We ran rigid-ion Morse (force field) on theta-Al2O3 and found that its min. optical phonon freq. at Γ (imag. as negative) is 179.7 1/cm.
We ran DFT-PBE on SrPbTi2O6 (I4mm) (remark: doubtful) and found that its electron band mass is 0.73 m₀.
We ran DFT-r2SCAN on Ba4Bi2PN (Amm2) and found that its cell volume per atom is 35.9 Å³/atom.
When AgCu3Ni2Sn2 (Amm2) (biaxial ε∥ = -1.5%, (010) plane) is calculated with optB86b-vdW, the calculated band-gap energy is 0.00 eV.
When Cs4Au6S5 (P31m) (+3% biaxial strain in the (0001) plane) is calculated with DFT-PBEsol, the unit cell dimension a is 10.57 Å, the lattice parameter c is 5.133 Å, the volumetric mass density is 6.261 g/cm³, the average nearest-neighbor distance is 2.644 Å, the shortest Cs nearest-neighbour distance is 3.552 Å and the longest Cs–neighbour distance in the first coordination sphere is 4.558 Å. Measurements on unstrained Cs4Au6S5 (P31m) find a = 10.243, c = 5.29 Å (diffraction).
We ran DFT-PBE on ZrWN2 (R-3m) (at a pressure of 10 GPa) and found that its cell volume per atom is 10.7 Å³/atom.
When TaMo3S8 (Pmm2) is calculated with r2SCAN+D3(BJ), the E_f is -1.10 eV per atom.
We ran DFT-r2SCAN on LaBiSc2O6 (P-3m1) and found that its cell volume per atom is 14.8 Å³/atom.
We ran DFT-r2SCAN on Hf3MoN2 (Amm2) (+1.2% uniaxial strain along [001]) and found that its density of states N(E) averaged over approximately EF ± 0.2 eV is 0.462 states/eV per atom.
We ran r2SCAN+D3(BJ) on MgSnSeTe (P-6m2) (remark: doubtful) and found that its cell volume per atom is 35.4 Å³/atom.
When KAg2PS4 (I-42m) (at a pressure of 6 GPa) is calculated with PET-MAD-S 1.6 (machine-learned potential), the cell volume per atom is 19.9 Å³/atom. As measured, KAg2PS4 (I-42m) at ambient pressure has a volume of 22.56 Å³/atom (diffraction).
We ran DFT-PBE on WSiC2 (P3m1) (-1% biaxial strain in the (0001) plane) and found that its ε⊥ (normal to the (0001) plane) is 0.524 %.
We ran DFT-PBEsol on NbCo2Ru (P4/mmm) and found that its E_f is -0.18 eV per atom.
We ran PET-OMat-S (machine-learned potential) on MoTa2 (P-3m1) (remark: without LO-TO splitting) and found that its highest-frequency Γ mode without LO–TO splitting is 189 1/cm.
We ran WC on L12 AuCu3 and found that its density of states N(E) averaged over approximately EF ± 0.2 eV is 0.280 states/eV per atom and its mean Fermi speed is 8.273 10⁵ m/s.
When high quartz (SiO2) is calculated with DFT-PBEsol, the cell volume per atom is 13.8 Å³/atom. In the lab, it shows a volume of 13.23 Å³/atom (diffraction).
When ordered Hf0.25Zr0.25Ti0.5S2 (Pm) (biaxial ε∥ = -3.6%, (001) plane) is calculated with DFT-PBEsol, the energy relative to the unstrained structure is 21.90 meV atom⁻¹ and the direction-averaged in-plane stress σip (positive for tension) is -5.371 GPa.
When LaLuO3 (P3m1) is calculated with DFT-r2SCAN, the C44 is 69.07 GPa.
When hexagonal-diamond Ge (applied [11-20]–[0001] shear of +2.4%) is calculated with Tersoff (force field) (remark: without LO-TO splitting), the highest-frequency Γ mode without LO–TO splitting is 335 1/cm. Measurements on unstrained Ge (4-layer polytype, P63/mmc) find a highest zone-centre phonon of 299 cm⁻¹ (powder, Raman).
We ran MACE-MPA-0+D3(BJ) (machine-learned potential) on MgZn5O6 (Cm) (biaxial ε∥ = -2.25%, (001) plane) and found that its cell volume per atom is 11.9 Å³/atom.
When Zn2Mn3O8 (C2/m) is calculated with DFT-PBEsol, the net magnetic moment μ is 0.69 μB per atom.
When HfSiO4 (Cmmm) is calculated with PBEsol0, the calculated smallest valence-to-conduction band gap at the same k-point is 4.146 eV.
We ran HSE06@PBE on SnSe2 (Fd-3m) and found that its calculated band-gap energy is 0.81 eV. When SnSe2 (1T layered hexagonal (trigonal), P-3m1) is measured, the band gap is 1.0 eV (optical absorption).
We ran MACE-MPA-0 (machine-learned potential) on Sr2TiNbO6 (Fm-3m) and found that its G_VRH is 89.26 GPa, its Young's modulus (Voigt–Reuss–Hill average) is 227.8 GPa, its C11 is 313.6 GPa, its C12 is 97.26 GPa, its C44 is 78.49 GPa and its Poisson's ratio from the Hill-averaged bulk and shear moduli is 0.276.
When Hf4Ti3C3N4 (I4mm) is calculated with PET-OMat-S (machine-learned potential), the E_f is -1.43 eV per atom.
When Nb2O5 (Pmmn) is calculated with SevenNet-l3i5 (machine-learned potential), the cell volume per atom is 14.7 Å³/atom. Experimentally, Nb2O5 (C2/c) has a volume of 11.91 Å³/atom (diffraction).
When ordered Si2.5Ge0.5C2 (I-4) (biaxial ε∥ = -0.5%, (001) plane) is calculated with PET-OMAD-S+D3(BJ) (machine-learned potential) (remark: without LO-TO splitting), the highest-frequency Γ mode without LO–TO splitting is 793 1/cm.
When cubic PbTiO3 (Pm-3m) is calculated with PBE0, the calculated band-gap energy is 3.39 eV.
When WTa2 (P-3m1) is calculated with DFT (LDA) (remark: without LO-TO splitting), the highest-frequency Γ mode without LO–TO splitting is 171 1/cm.
When MgTaO3 (Pm-3m) is calculated with MACE-MPA-0 (machine-learned potential), the E_f is -2.39 eV per atom.
We ran PET-OMat-S (machine-learned potential) on BaAg2HfTe4 (Cmm2) (at a pressure of 4 GPa) and found that its cell volume per atom is 30.9 Å³/atom.
When Al6P5N (P31m) (+2.4% (0001) biaxial strain, out-of-plane dimension fixed) is calculated with LAK, the energy relative to the unstrained structure is 16.26 meV atom⁻¹ and the direction-averaged in-plane stress σip (positive for tension) is 5.617 GPa.